At the PBEsol+D3 level, wurtzite aluminum arsenide shows an atomic volume of 23 Å3/atom. As measured, AlAs (F-43m) has a volume of 22.67 Å³/atom (diffraction). At the GGA-PBEsol level, CoFe₂Ni (Pmmm) shows a magnetic moment per atom of 1.7 μB/atom.